First-principles data

## MnCo4Ga3 (#47), +1.6% (100) biaxial strain
DFT-PBEsol results
lattice constant a: 2.821 Å
lattice constant b: 4.065 Å
lattice constant c: 8.130 Å
density: 8.903 g/cm³
mean distance to the nearest neighbour: 2.456 Å
shortest distance from Mn to its first shell of neighbours: 2.468 Å

## Mg3Cd3S4Se2 (#156), -3% (0001) biaxial strain
hybrid DFT (HSE06) results
lattice constant a: 4.033 Å
lattice constant c: 20.76 Å
density: 3.953 g/cm³
mean distance to the nearest neighbour: 2.495 Å
shortest distance from Mg to its first shell of neighbours: 2.442 Å
longest distance from Mg to its first shell of neighbours: 2.565 Å

## Sc2In3YN6 (#156)
DFT (r2SCAN) results
lattice constant a: 3.310 Å
lattice constant c: 15.92 Å
density: 6.676 g/cm³
mean distance to the nearest neighbour: 2.316 Å

## YNiAl3 (Pnma)
DFT (r2SCAN) results
lattice constant a: 8.114 Å
lattice constant b: 4.026 Å
lattice constant c: 10.60 Å
density: 4.383 g/cm³
mean distance to the nearest neighbour: 2.523 Å
shortest distance from Y to its first shell of neighbours: 3.018 Å
lab value: a = 8.153 Å (polycrystal, X-ray powder diffraction, on the paper's own axes)